formula & space group & case & method & calculated band gap [eV] & measured \\
\hline
Ga5PAs2Sb2 & R3m & in the unit cell of In5PAs2Sb2 & HISS & 0.00 & - \\
zirconium trisulfide & P21/m & - & LC-ωPBE & 6.91 & band gap = 1.91 eV \\
ZnCu3O4 & Pm-3m & - & rVV10 & 0.00 & - \\
D03 Fe3Ga & - & - & HSE06 & 0.00 & - \\
Mg2Cd3S4Se & Imm2 & in the unit cell of Mg2Zn3S4Se & r²SCAN & 2.61 & - \\
Y2ScInN4 & P4mm & (001) plane strained biaxially by -1% & SCAN & 0.83 & - \\
Y2AgF8 & C2/m & - & HSE06 & 0.00 & - \\
KLiMgSe2 & I-4m2 & - & QSGW & 4.62 & - \\
TiSi2C3 & P3m1 & -0.5% biaxial strain in the (10-10) plane & HSE06 & 1.98 & - \\
CaMgAsN3 & P21 & - & r²SCAN & 3.29 & - \\
SrAuPtSi2 & I-4m2 & - & HSE06 & 0.00 & - \\
Ba2HgO2Br2 & C2/m & +2.4% uniaxial strain along [001], other dimensions held & PBEsol & 3.39 & - \\
GaAlPSb & P-4m2 & at 6 GPa & HSE06 & 1.03 & - \\
TlPN2 & Fd-3m & - & DD-PBE0 & 1.91 & - \\
NaSr2O6I & R-3 & - & MN15 & 6.64 & - \\
Ti6Ga2P & P-62m & - & HISS & 0.00 & - \\
Cd4S3Se & I4/mmm & ε_[100] = -2%, uniaxial & HSE06 & 0.76 & - \\
BaScAgS2Se & Cmcm & external pressure of 1 GPa & DD-PBE0 & 1.97 & - \\
α-selenium dioxide & - & +1.5% shear deformation between [110] and [001] & r²SCAN+D3(BJ) & 4.05 & - \\
Ta3ZrN4 & P-6m2 & in the unit cell of Ta3NbN4 & HSE06 & 0.00 & - \\
CsK2InCl6 & R3 & +2% (0001) biaxial strain, out-of-plane dimension fixed & HSE06 & 5.15 & - \\
InAl4Sb5 & Imm2 & (001) plane strained biaxially by -1.5% & PBEsol & 0.87 & - \\
zinc metasilicate & Amm2 & in the unit cell of ZnGeO3 & DD-r²SCANH & 6.75 & - \\
BaSr2NiO4 & C2/c & external pressure of 7.5 GPa & HSE06 & 3.07 & - \\
LaAu2AgAl2 & P-3m1 & in the unit cell of SrAu2AgAl2 & r²SCAN+SOC & 0.00 & - \\
Y2LuGaN & P4/mmm & in the unit cell of Y2ScGaN & optB88-vdW & 0.00 & - \\
silicon phosphide & R-3m & external pressure of 4.5 GPa & HSE06+D3(BJ) & 0.00 & SiP (Cmc21) at ambient pressure: band gap = 1.71 eV \\
Ca2LaTaO6 & R-3 & - & PBEsol & 3.82 & - \\
Cd3Zn3Te5Se & Cm & - & r²SCAN+rVV10 & 0.83 & - \\
K2NaIrH6 & Fm-3m & (110) plane strained biaxially by +0.8% & PBEsol & 2.40 & - \\
NaLiAl2O4 & R-3m & 1/1 superlattice & DD-RSH-CAM & 9.72 & - \\
W3MoS2Se6 & P3m1 & -0.75% biaxial strain in the (0001) plane & HISS & 1.13 & - \\